Calculated properties

crystal, symmetry, system, method, result, experimental value
tetragonal Ca2Pb3Ga3, "P-4m2, tetragonal", constrained to the Ca2Pb3Si3 lattice, DFT (PBEsol), calculated electronic band gap 0.0 eV, -
tetragonal Sr2HfTiO6, "P4/m, tetragonal", uniaxial strain ε = -0.5% along [001], DFT (PBEsol), mean transverse strain ε_trans 0.145 %, -
ZnTe, P6422, +1.5% biaxial strain in the (0001) plane, DFT (PBEsol), calculated direct band gap 0.179 eV, unstrained ZnTe (F-43m): band gap 2.26 eV
tetragonal Sb2AlAs3, "I-4m2, tetragonal", -, DFT (PBE), formation energy from the elements 0.1 eV/atom, -
cubic TiGeO4, "F-43m, cubic", at 6 GPa, rigid-ion Morse (force field), lowest zone-center optical phonon frequency (negative if imaginary) -110.7 cm⁻¹, -
rhombohedral Mg2Zn5O7, "R3m, rhombohedral", -, vdW-DF-cx, CBM effective mass 0.21 mₑ, -
rhombohedral Ti2Ru4PtAl3, "R3m, rhombohedral", uniaxial strain ε = -3% along [0001], PET-OMat-S (machine-learned potential), E(ε) − E(0) 11.40 meV per atom; uniaxial tensile stress (negative in compression) -8.895 GPa, -
tetragonal NbTaCo2, "P4/mmm, tetragonal", -, SevenNet-0 (machine-learned potential), formation energy from the elements -0.1 eV/atom, -
monoclinic Sr4CuCoN4, "C2/m, monoclinic", -0.5% (001) biaxial strain, DFT (r2SCAN), volume per atom 18 A^3/atom, -
γ-trisilicon tetranitride, -, -, HSE06@PBE, calculated electronic band gap 4.7 eV, "band gap 4.85 eV (powder, soft X-ray emission and absorption)"
trigonal Ge5Si3, "P3m1, trigonal", +1.5% (0001) biaxial strain, Tersoff (force field), volume per atom 22 A^3/atom, -
tetragonal Ta8N5, "P4/mmm, tetragonal", -, DFT (PBEsol), volume per atom 12 A^3/atom, -